Calculated properties

| Crystal | Space group | System | Theory | Remark | Computed band-gap energy [eV] | observed |
|---|---|---|---|---|---|---|
| 1T-hafnium disulfide | P-3m1 | - | DFT-LDA | - | 0.74 | band gap 2.0 eV (1T layered) |
| antifluorite Li2Se | Fm-3m | - | PBE0@PBE | - | 4.47 | - |
| TiNiSi$_{2}$(100) | Pmmn | slab thickness = 3.8 Å | DFT (PBE) | - | 0.00 | - |
| K$_{2}$NaAu$_{3}$Sb$_{2}$ | R-3m | - | r²SCAN+D4 | - | 1.16 | - |
| NbWS$_{2}$Te$_{2}$ | Cm | - | rev-vdW-DF2 | - | 0.00 | - |
| GaInN2 | R-3m | - | DFT (PBEsol) | - | 0.51 | In0.5Ga0.5N (alloy, wurtzite, P63mc): band gap 1.75 eV (film, 295 K, optical absorption) |
| BeSnP$_{2}$ | - | (110) thin film, approximately 10 Å thick, indexed in the ordered unit cell, with Sb on the outermost P sites | PBE+D3 | - | 0.46 | - |
| YScN$_{2}$(110) | P4/mmm | slab thickness = 9.4 Å | DFT (PBE) | doubtful: so small a gap may close between the k-points | 0.06 | - |
| monoclinic lanthanum niobate(010) | - | slab thickness = 11.4 Å | HSE06@PBE | - | 5.68 | bulk LaNbO4 (monoclinic fergusonite, C2/c): band gap 4.35 eV (powder, UV-vis diffuse reflectance) |
| MoSeTe | R3m | atomically thin sheet, 4L | r²SCAN+rVV10 | - | 0.00 | - |
| GaAl$_{2}$N$_{3}$(010) | Imm2 | slab thickness = 18.7 Å | BLYP | - | 2.43 | GaAl2N3 (alloy, P63mc): band gap 4.87 eV (film, optical transmittance and reflectance) |
| hafnium oxide | - | (100) thin film, roughly 10 angstroms thick | HSE06@PBE | - | 5.92 | - |
| SiGeO$_{4}$ | Pnc2 | - | HSE06 hybrid DFT | - | 5.44 | - |
| TaSi$_{3}$C$_{4}$ | P3m1 | - | WC | - | 0.00 | - |
| gallium phosphide(110) | - | slab thickness = 15.6 Å | HSE06@PBE | - | 1.83 | GaP (F-43m): band gap 2.25 eV (p-type) |
| barium zirconate | Imma | - | PBE0@PBE | - | 5.76 | BaZrO3 (Pm-3m): band gap 4.97 eV (powder, 295 K, diffuse reflectance) |
| In$_{5}$GaP$_{3}$As$_{3}$ | Cm | - | DFT (PBE) | - | 0.00 | - |
| InGaO$_{3}$(0001) | R-3 | slab thickness = 4.7 Å | PBE0@PBE | - | 3.69 | bulk InGaO3 (β-Ga2O3 type, C2/m): band gap 3.3 eV (approximate) |
| hafnium silicate | Fmmm | - | HSE06@PBE | - | 5.92 | HfSiO4 (amorphous): band gap 6.0 eV |
| InGa2As3 | Imm2 | - | HSEsol | - | 1.07 | - |
| alpha-gallium oxide(0001) | - | slab thickness = 9.0 Å | DFT-LDA | - | 2.87 | bulk Ga2O3 (α, corundum, R-3c): band gap 5.1 eV |
| In$_{4}$Se$_{3}$S | Cm | - | PBE+D3(BJ) | - | 0.43 | - |
| phenacite-type germanium nitride(0001) | - | slab thickness = 6.2 Å | PBE0@PBE | - | 2.93 | - |
| 2H-niobium disulfide | P6$_{3}$/mmc | atomically thin sheet, thickness 1 layer | rVV10 | - | 0.00 | bulk NbS2 (2H, P63/mmc): band gap 0 eV (a metal, no gap) |
| ScVAs$_{2}$Br$_{2}$ | Pm | atomically thin sheet, 2L | rev-vdW-DF2 | - | 0.58 | - |
| cadmium oxide | - | (110) thin film, ~8 Å thick, outermost Cd replaced by Mg | DFT (PBE) | - | 0.00 | - |
| zirconium titanate(001) | P2$_{1}$ | slab thickness = 10.3 Å | HSE06 hybrid DFT | - | 3.88 | bulk ZrTiO4 (alloy, Pbcn): band gap 3.65 eV (diffuse reflectance at room temperature) |
| BaGa$_{2}$As$_{2}$ | P2$_{1}$/c | - | BLYP+D3 | - | 1.39 | - |
| Co$_{2}$AgCu$_{4}$(100) | C2/m | slab thickness = 10.5 Å | r2SCAN meta-GGA | - | 0.00 | - |
| Mo$_{2}$S$_{3}$Se | P2$_{1}$/m | atomically thin sheet, 2L | HSE06 hybrid DFT | - | 1.86 | Mo2S3Se (alloy, P63/mmc): optical gap 1.79 eV (1 layer, photoluminescence) |
| BeSiP2 | R3m | (11-20) surface, 10.8 Å film | HSE06@PBE | - | 0.83 | - |
| BiSi2TaO8 | I-4m2 | (100) surface, 10.3 Å film | HSE06@PBE | - | 3.86 | - |